[r²SCAN+rVV10] NaTeBr4 (No. 66): electric field gradient Vzz at Na = 0.14 ×10²¹ V/m², quadrupole asymmetry parameter for sodium = 0.38, absolute value of eQV_zz/h at the sodium nucleus = 0.362 MHz, highest ν_NQR(Na) = 0.185 MHz, electric field gradient Vzz at Te = 37.6 ×10²¹ V/m², quadrupole asymmetry parameter for tellurium = 0.05
[r²SCAN+U] SrFeF6 (No. 2): average Sr Bader charge = 1.78 e, average Fe Bader charge = 2.24 e, average F Bader charge = -0.67 e
[r²SCAN+rVV10] C8H15NO6 (P21): effective electron mass at 4° to the a* axis = 6.3 m_e, electron effective mass me* at 4° from c = 17 m_e, electron effective mass along [010] = 50 m_e
[r2SCAN] Li2O (Fm-3m): O 2p electron count per atom (filled states) = 5.5, O 2p-band center vs. VBM (occupied states) = -1.17 eV
[r²SCAN+U shifted to the HSE06 gap] HgZnCoF6 (P-31c): n(E ⊥ c) at 589 nm = 1.66, refractive index at 589 nm for light polarized along c = 1.64
[r2SCAN] Ba2ZnV2O8 (No. 14): elastic constant C11 = 84.5 GPa, elastic constant C12 = 38.0 GPa, elastic constant C13 = 58.8 GPa, elastic constant C22 = 115 GPa, elastic constant C23 = 55.3 GPa, elastic constant C33 = 104 GPa
[r2SCAN] Fe3Rh2 (R-3m): formation enthalpy = -0.16 eV atom⁻¹
[r²SCAN+U] thallium nickelate (TlNiO3) (No. 62): cell volume per atom = 10.7 Å3/atom; vs measured: TlNiO3 (P21/c): volume 10.66 Å³/atom (diffraction)
[r2SCAN] Ca3Ni8Sn (No. 160): formation enthalpy = -0.14 eV atom⁻¹
[r2SCAN] Sr2Mg2Zn (No. 15): Zn 3d electron count per atom (filled states) = 10, band center ε_3d − EF of occupied Zn states = -7.15 eV
[r2SCAN] YTiPd6 (P4/mmm): absorptive part of the interband relative permittivity at 3 eV = 27, absorptive part of the interband relative permittivity at 5 eV = 7.4
[r2SCAN] Y2Ti3Si4 (No. 14): fractional change in magnetic moment per fractional change in volume = 6.40, B = 116 GPa
[r2SCAN] gadolinium aluminate (GdAlO3) (No. 167): Gd 5d electron count per atom (filled states) = 1.2, Gd 5d-band center vs. VBM (occupied states) = -2.67 eV, Gd 4f electron count per atom (filled states) = 7.1, Gd 4f-band center vs. VBM (occupied states) = -2.56 eV, Al 3p electron count per atom (filled states) = 0.6, Al 3p-band center vs. VBM (occupied states) = -3.94 eV
[r2SCAN] Sc6Pt5Zn (No. 71): formation enthalpy = -1.18 eV atom⁻¹
[r2SCAN] Ag5InSn2 (No. 139), 119Sn Mössbauer spectrum: Sn Mössbauer shift δ (w.r.t. CaSnO3 or SnO2) = 2.31 mm/s, electric quadrupole splitting at the tin nucleus = 0.14 mm/s, electric field gradient Vzz at Sn = -1.54 ×10²¹ V/m², quadrupole asymmetry parameter for tin = 0.94
[r2SCAN] ScGe (I41/amd): unscreened Drude plasma energy = 2.90 eV, lowest bare plasma energy over all polarisations = 2.17 eV, first (lowest) plasmon energy = 16.31 eV, solar-weighted absorptance of an optically thick sample = 51 %, daylight transmittance of a 10 nm film = 26 %, hyperbolic bandwidth = 0.00 eV
[r2SCAN] ScMgTi (P4/nmm): average atomic basin volume of scandium from Bader analysis = 16.1 Å^3, average atomic basin volume of magnesium from Bader analysis = 24.2 Å^3, average atomic basin volume of titanium from Bader analysis = 24.1 Å^3
[r2SCAN] HfZrAg4 (P4/mmm): cell volume per atom = 18.6 Å3/atom
[r2SCAN] NiPtAu2 (No. 160): calculated band gap in the presence of spin-orbit coupling = 0.00 eV
[r2SCAN] YNiAl (Pnma): elastic constant C44 = 68.9 GPa, elastic constant C55 = 23.7 GPa, elastic constant C66 = 40.6 GPa
[r2SCAN] Fe4Co (C2/m): cell volume per atom = 11.5 Å3/atom
[r2SCAN] La6BO6N3 (No. 63): hole mass along the a-axis = 1.1 m_e, hole effective mass along c = 24 m_e
[r²SCAN+rVV10 shifted to the HSE06 gap] LaHIBr (No. 160): photon energy at which the direct absorption coefficient reaches 1 μm⁻¹ = 4.40 eV, calculated offset of the absorption onset above the band gap = 0.08 eV, photon energy at which the direct absorption coefficient reaches 10 μm⁻¹ = 4.70 eV, α at 589 nm (direct transitions only) = 0.00 per μm, ideal solar cell efficiency for a 0.5 μm thick absorber with direct absorption only = 0.0 %
[r2SCAN] CrGaAl (P42/mmc): plasma frequency = 2.79 eV, Fermi velocity vF (rms) = 3.14 ×10⁵ m/s, ρλ = 22.9 ×10⁻¹⁶ Ω m², min. plasma freq. = 2.20 eV, maximum plasma energy ħω_p = 3.04 eV, ρ × λ (best axis) = 20.7 ×10⁻¹⁶ Ω m²
[r2SCAN] Nb5Ru (No. 65): elastic constant C44 = 56.0 GPa, elastic constant C55 = 41.3 GPa, elastic constant C66 = 93.2 GPa
[r²SCAN+U] Na4CoAuO5 (Cmcm): ratio of bulk modulus to shear modulus = 2.34, longitudinal wave speed cL = 4.69 km s⁻¹, transverse elastic wave velocity vt = 2.44 km s⁻¹, Debye velocity = 2.73 km s⁻¹, Debye temperature = 347 K, minimum lattice thermal conductivity = 0.97 W/m·K
[r2SCAN] ScZrAl2 (No. 51): site-projected magnetic moment of Sc = 0.21 μB
[r²SCAN+rVV10 shifted to the HSE06 gap] CsNaNp2Cl8 (C2/m): photon energy at which the direct absorption coefficient reaches 1 μm⁻¹ = 3.81 eV, calculated offset of the absorption onset above the band gap = 0.24 eV, photon energy at which the direct absorption coefficient reaches 10 μm⁻¹ = 5.09 eV, α at 589 nm (direct transitions only) = 0.00 per μm, ideal solar cell efficiency for a 0.5 μm thick absorber with direct absorption only = 0.3 %
[r2SCAN] AcBeH5 (No. 167): energy offset between the first and second valence bands = 1.29 eV
[r2SCAN] gold monosulfide (AuS) (No. 15): R(450 nm) = 42 %, R(550 nm) = 43 %, R(633 nm) = 48 %, R(650 nm) = 49 %
[r²SCAN+rVV10 shifted to the HSE06 gap] BaAgP (No. 63): calculated offset of the absorption onset above the band gap = 0.02 eV, photon energy at which the direct absorption coefficient reaches 10 μm⁻¹ = 1.68 eV, α at 589 nm (direct transitions only) = 22 per μm, ideal solar cell efficiency for a 0.5 μm thick absorber with direct absorption only = 20.1 %
[r2SCAN] Ce3Pd20Ge6 (No. 225): average atomic basin volume of cerium from Bader analysis = 19.0 Å^3, average atomic basin volume of palladium from Bader analysis = 17.8 Å^3, average atomic basin volume of germanium from Bader analysis = 12.4 Å^3